1. RuCoIr<sub>2</sub>Si<sub>8</sub> [P2/m, No. 10], -1.5% uniaxial strain along [010]: PBE lattice constant a 7.048 Å, unit-cell parameter b 3.826 Å, c lattice constant 7.067 Å, ρ 7.202 g/cm^3, average distance from each atom to its closest neighbor 2.368 Å, shortest Ru nearest-neighbour distance 2.414 Å
2. orthorhombic Cu<sub>2</sub>GeSe<sub>3</sub>: PBEsol lattice constant a 3.987 Å, unit-cell parameter b 11.68 Å, c lattice constant 5.488 Å, ρ 5.674 g/cm^3, average distance from each atom to its closest neighbor 2.378 Å [measured: a = 3.954, b = 11.863 Å (powder XRD, on the paper's own axes), density 5.57 g/cm³]
3. Mn<sub>10</sub>Fe<sub>2</sub>InGa<sub>3</sub> [Pm, No. 6]: PBE lattice constant a 4.682 Å, unit-cell parameter b 4.624 Å, c lattice constant 9.328 Å, angle β between the conventional lattice vectors a and c 90.40 degrees
4. Bi2FeAlO6 [C2/m], at 8 GPa: PBEsol lattice constant a 5.356 Å, unit-cell parameter b 5.248 Å, c lattice constant 7.490 Å, ρ 9.416 g/cm^3, average distance from each atom to its closest neighbor 1.953 Å, shortest Al nearest-neighbour distance 1.855 Å
5. TiSiO4 [F-43m], started as F-43m: PBEsol lattice constant a 7.908 Å, ρ 1.880 g/cm^3, average distance from each atom to its closest neighbor 1.655 Å, min. NN distance for Ti 1.797 Å
6. AgNbO3 [Cmcm], -1% uniaxial strain along [001]: PBEsol lattice constant a 7.751 Å, unit-cell parameter b 7.854 Å, c lattice constant 7.766 Å, ρ 6.990 g/cm^3, average distance from each atom to its closest neighbor 2.071 Å, shortest Ag nearest-neighbour distance 2.336 Å [measured: unstrained AgNbO3 (perovskite type): density 6.782 g/cm³ (X-ray cell volume)]
7. HfTi2Se6, sheet: PBEsol lattice constant a 6.152 Å, average distance from each atom to its closest neighbor 2.561 Å, z<sub>max</sub> − z<sub>min</sub> of the atomic positions 3.123 Å, shortest Hf nearest-neighbour distance 2.630 Å, maximum distance from Hf to its first-shell neighbors 2.630 Å
8. NdLaBr4, sheet: PBEsol lattice constant a 3.646 Å, unit-cell parameter b 7.337 Å, average distance from each atom to its closest neighbor 3.101 Å, z<sub>max</sub> − z<sub>min</sub> of the atomic positions 3.425 Å
9. As<sub>3</sub>N<sub>5</sub> [Imm2, No. 44], -1.2% biaxial strain in the (100) plane: r2SCAN lattice constant a 2.843 Å, unit-cell parameter b 13.56 Å, c lattice constant 4.609 Å, ρ 5.511 g/cm^3, average distance from each atom to its closest neighbor 1.808 Å, shortest As nearest-neighbour distance 1.749 Å
10. rhombohedral LaAlO<sub>3</sub> [R-3c, No. 167], +0.8% biaxial strain in the (0001) plane: PBE lattice constant a 5.454 Å, c lattice constant 13.14 Å, ρ 6.295 g/cm^3, average distance from each atom to its closest neighbor 2.045 Å, shortest O nearest-neighbour distance 1.931 Å, maximum distance from O to its first-shell neighbors 1.931 Å [measured: unstrained LaAlO3 (perovskite, R-3c): a = 3.791 Å (298 K, pseudocubic); unstrained LaAlO3 (rhombohedral perovskite, R-3c): density 6.51 g/cm³]
11. TaNbMo<sub>2</sub>O<sub>11</sub> [R3m, No. 160]: PBE+D3(BJ) lattice constant a 5.663 Å, c lattice constant 25.23 Å, ρ 4.562 g/cm^3, average distance from each atom to its closest neighbor 1.804 Å
12. cubic KAlO<sub>2</sub>: PBE lattice constant a 8.076 Å, ρ 2.473 g/cm^3, average distance from each atom to its closest neighbor 2.148 Å [measured: a = 7.8 Å (cubic, C9 type)]